* tetragonal TlInSeBr₆ (I4̄): TM average volume per atom 29.9 Å³/atom
* monoclinic CaOCl (C2/m): HSE06+D3 average volume per atom 19.9 Å³/atom
* tetragonal Mg₆CuGa (I4/mmm): PBEsol average volume per atom 19.6 Å³/atom
* chalcopyrite CuGaSe2 (I-42d), +0.75% biaxial strain in the (110) plane: HSEsol average volume per atom 21.7 Å³/atom [experiment: unstrained CuGaSe2 (I-42d): volume = 21.76 Å³/atom (293 K, diffraction)]
* monoclinic Ta₂AlC (Cm): PBEsol average volume per atom 14.1 Å³/atom
* MgSc2GeN4 (I-42m): PBEsol average volume per atom 13.1 Å³/atom
* trigonal Pt₃Ag₂ (P3̄m1): PBEsol average volume per atom 15.5 Å³/atom
* CaO, at 4 GPa: CAM-B3LYP average volume per atom 13.5 Å³/atom [experiment: CaO (Fm-3m) at ambient pressure: volume = 13.92 Å³/atom (300 K, diffraction)]
* tetragonal InGaAl₂Sb₄ (I4̄): HSE06 average volume per atom 30.6 Å³/atom
* rhombohedral V₂Ag₂C (R3̄m): r2SCAN average volume per atom 13.5 Å³/atom
* orthorhombic RhGe₂ (Pnnm): optPBE-vdW average volume per atom 17.6 Å³/atom
* orthorhombic InH₃ (Immm): optB88-vdW average volume per atom 12.2 Å³/atom
* monoclinic Ag₂MgSiS₃Se (Cm): PBEsol average volume per atom 21.9 Å³/atom
* orthorhombic HfNiSi₂ (Pmn2₁): PBEsol average volume per atom 13.8 Å³/atom
* orthorhombic BaAu₂AlGe (F222): PET-OMat-S (machine-learned potential) average volume per atom 23.7 Å³/atom
* rhombohedral CdZn₃O₄ (R3m): r2SCAN+D3(BJ)-ATM average volume per atom 12.7 Å³/atom
* monoclinic Sc₃In₂AlN₆ (P2/m): PBEsol average volume per atom 11.2 Å³/atom
* tetragonal TiTe₄ (P4/mcc): BEEF-vdW average volume per atom 30.5 Å³/atom
* rhombohedral Ta₂Ni₃Rh (R3̄m): PBEsol average volume per atom 13.2 Å³/atom
* rhombohedral InS (R3m): rev-vdW-DF2 average volume per atom 26.6 Å³/atom [experiment: InS (Pnnm): volume = 23.29 Å³/atom (diffraction)]
* hexagonal Zr₃Ti₃Al₂Si (P6̄2m): HSE06 average volume per atom 18.5 Å³/atom
* tetragonal Be₄SeTe₃ (P4̄m2), at 6 GPa: PBEsol average volume per atom 19.2 Å³/atom
* orthorhombic WMoIrPt (Pmmm): PET-OMat-S (machine-learned potential) average volume per atom 15.2 Å³/atom
* orthorhombic Ag₂GeSiS₄ (Fmm2): SevenNet-l3i5 (machine-learned potential) average volume per atom 22.3 Å³/atom
* rhombohedral graphite (C) (R-3m): r2SCAN+rVV10 average volume per atom 8.7 Å³/atom [experiment: volume = 8.74 Å³/atom (diffraction)]
* TaNb6VSe4 (I4mm): SCAN+rVV10 average volume per atom 18.7 Å³/atom
* cubic CuAl₃ (Pm3̄n): TM average volume per atom 14.7 Å³/atom
* tetragonal Li₂CdSnSe₄ (I4̄2m): HSE06 average volume per atom 26.2 Å³/atom [experiment: Li2CdSnSe4 (Pna21): volume = 25.80 Å³/atom (293 K, diffraction)]
* tetragonal TiV₃ (P4/nmm): vdW-DF3-opt2 average volume per atom 14.0 Å³/atom
* hexagonal Y₂CN₂O₂ (P6₃/mmc): WC average volume per atom 13.7 Å³/atom
* orthorhombic GaO (Imm2), uniaxial strain ε = -1% along [010]: r2SCAN average volume per atom 15.2 Å³/atom
* hexagonal Zr₃CuPd₂Al₃ (P6̄2m): optB88-vdW average volume per atom 17.4 Å³/atom